Computed values

Q: What does PET-OMAD-S (machine-learned potential) give for rhombohedral ordered GaP0.2As0.2Sb0.6 in R3m (-0.8% (10-10) biaxial strain) (remark: without LO-TO splitting)?
A: The maximum zone-center phonon frequency (no LO-TO splitting) is 344 cm-1.

Q: What does DFT-r2SCAN give for orthorhombic Tl2H2I3Br in Fmm2 (+1% biaxial (001) strain at constant perpendicular cell length) (remark: doubtful: the cell may not be fully relaxed; without LO-TO splitting)?
A: The maximum zone-center phonon frequency (no LO-TO splitting) is 1287 cm-1.

Task: estimate the DFT-PBEsol result for HfZrRu2Sb2 in P-4m2 (remark: without LO-TO splitting).
Answer: maximum zone-center phonon frequency (no LO-TO splitting) 204 cm-1

Measurements on CaWO4 (I41/a) at ambient pressure find a highest zone-centre phonon of 911 cm⁻¹ (room-temperature Raman scattering).
Task: estimate the DFT-HSE06 result for scheelite calcium wolframate (P = 3 GPa) (remark: without LO-TO splitting).
Answer: maximum zone-center phonon frequency (no LO-TO splitting) 956 cm-1

Q: What does DFT (LDA) give for tetragonal ZrIn3 in I4/mmm (-1.2% (001) biaxial strain) (remark: without LO-TO splitting)?
A: The maximum zone-center phonon frequency (no LO-TO splitting) is 203 cm-1.

Experimentally, Si3N4 (P63/m) has a highest zone-centre phonon of 1047 cm⁻¹ (Raman).
Task: estimate the DFT-HSE06 result for γ-trisilicon tetranitride (remark: without LO-TO splitting).
Answer: maximum zone-center phonon frequency (no LO-TO splitting) 997 cm-1

Task: estimate the PET-MAD-S 1.6+D3(BJ) (machine-learned potential) result for hexagonal LaFI2 in P63/mmc (remark: without LO-TO splitting).
Answer: maximum zone-center phonon frequency (no LO-TO splitting) 260 cm-1

Q: What does DFT-PBEsol give for monoclinic In2AlP2As in Cm (P = 0.5 GPa) (remark: without LO-TO splitting)?
A: The maximum zone-center phonon frequency (no LO-TO splitting) is 407 cm-1.

Q: What does SevenNet-0 (machine-learned potential) give for La2GaAl2Ge in P-6m2 (remark: without LO-TO splitting)?
A: The maximum zone-center phonon frequency (no LO-TO splitting) is 298 cm-1.

When unstrained PdCoO2 (delafossite, R-3m) is measured, the highest zone-centre phonon is 730 cm⁻¹ (single crystal).
Q: What does PET-OMat-S (machine-learned potential) give for delafossite PdCoO2 (-1.6% (10-10) biaxial strain) (remark: without LO-TO splitting)?
A: The maximum zone-center phonon frequency (no LO-TO splitting) is 713 cm-1.

Task: estimate the DFT-PBEsol result for rhombohedral ordered Mg0.25Cd0.75S0.5Se0.5 in R3m (P = 4.5 GPa) (remark: without LO-TO splitting).
Answer: maximum zone-center phonon frequency (no LO-TO splitting) 348 cm-1

Q: What does DFT-r2SCAN give for rhombohedral CaCu4P2 in R-3m (remark: without LO-TO splitting)?
A: The maximum zone-center phonon frequency (no LO-TO splitting) is 290 cm-1.

Task: estimate the DFT-r2SCAN result for monoclinic magnesium fluorotitanate in C2/m (remark: without LO-TO splitting).
Answer: maximum zone-center phonon frequency (no LO-TO splitting) 681 cm-1

Q: What does DFT-PBEsol give for cubic Na3AuO in Pm-3m (+3% biaxial (001) strain at constant perpendicular cell length) (remark: without LO-TO splitting)?
A: The maximum zone-center phonon frequency (no LO-TO splitting) is 372 cm-1.

Task: estimate the PET-OMat-S (machine-learned potential) result for rhombohedral SrAl2Zn2Ga2 in R-3m (remark: without LO-TO splitting).
Answer: maximum zone-center phonon frequency (no LO-TO splitting) 229 cm-1

Q: What does DFT-r2SCAN give for Ti2Cu in P21/m (remark: without LO-TO splitting)?
A: The maximum zone-center phonon frequency (no LO-TO splitting) is 277 cm-1.

Q: What does r2SCAN+D4 give for tetragonal LaLuCu2O2Se2 in P4mm (+2% (100) biaxial strain) (remark: without LO-TO splitting)?
A: The maximum zone-center phonon frequency (no LO-TO splitting) is 496 cm-1.

Q: What does PET-OMat-S (machine-learned potential) give for MnAlGe in I4mm (remark: without LO-TO splitting)?
A: The maximum zone-center phonon frequency (no LO-TO splitting) is 390 cm-1.

Task: estimate the PET-OMAD-S (machine-learned potential) result for triclinic AgAuHgSiSeTe3 in P1 (remark: without LO-TO splitting).
Answer: maximum zone-center phonon frequency (no LO-TO splitting) 401 cm-1

Q: What does DFT-HSE06 give for hexagonal Sc2PBi in P63/mmc (P = 1 GPa) (remark: without LO-TO splitting)?
A: The maximum zone-center phonon frequency (no LO-TO splitting) is 297 cm-1.

Task: estimate the SevenNet-l3i5 (machine-learned potential) result for rhombohedral Pb2CdSnTe4 in R3m (under uniaxial strain of -1% in the [0001] direction) (remark: without LO-TO splitting).
Answer: maximum zone-center phonon frequency (no LO-TO splitting) 120 cm-1

Task: estimate the MEAM (force field) result for Mn in R-3m (remark: without LO-TO splitting).
Answer: maximum zone-center phonon frequency (no LO-TO splitting) 212 cm-1

Q: What does DFT-PBEsol give for Ni6Te3Se in R3 (on the lattice of Pd6Te3Se) (remark: without LO-TO splitting)?
A: The maximum zone-center phonon frequency (no LO-TO splitting) is 203 cm-1.

In the lab, unstrained SnO2 (P42/mnm) shows a highest zone-centre phonon of 781 cm⁻¹ (Raman).
Q: What does DFT-r2SCAN give for rutile SnO2 in P42/mnm (-0.75% biaxial strain in the (100) plane) (remark: without LO-TO splitting)?
A: The maximum zone-center phonon frequency (no LO-TO splitting) is 769 cm-1.